With PBE+D3, we obtain for Al5As2In3P2Sb4 (#8) a volume of 27.6 Å³ per atom.
With MACE-MPA-0 (machine-learned potential), we obtain for C3Nb2Ta2 (#160) a volume of 12.4 Å³ per atom.
In experiments on ClCu (P63mc), the volume is 21.25 Å³/atom (diffraction). Calculations on wurtzite ClCu with PET-OMAD-S (machine-learned potential) yield a volume of 18.5 Å³ per atom.
Experiment gives Mn2V2O7 (C2/m) a volume of 12.85 Å³/atom (diffraction). With PBE, we obtain for beta-Mn2V2O7 (C2/m) a volume of 12.6 Å³ per atom.
Calculations on Ir2Ru (#164) with PBE yield a volume of 14.3 Å³ per atom.
With PBEsol, we obtain for FeHf4Sb2Sc2 (#38) a volume of 20.2 Å³ per atom.
Measurements on O2Ti (P42/mnm) find a volume of 10.41 Å³/atom (diffraction). Calculations on rutile O2Ti with LDA yield a volume of 10.0 Å³ per atom.
As measured, InCl (P213) has a volume of 29.56 Å³/atom (diffraction). Calculations on InCl (Cmcm) with r2SCAN yield a volume of 29.4 Å³ per atom.
Calculations on Ge2P2Te (#164) with PBE+D3(BJ) yield a volume of 22.6 Å³ per atom.
With SevenNet-l3i5 (machine-learned potential), we obtain for AlCuTe2 (#166) a volume of 22.4 Å³ per atom.
With SevenNet-l3i5 (machine-learned potential), we obtain for AlAs5Ga2In2 (#160) a volume of 26.1 Å³ per atom.
With MACE-MPA-0 (machine-learned potential), we obtain for CGeO4 (#9) a volume of 13.1 Å³ per atom.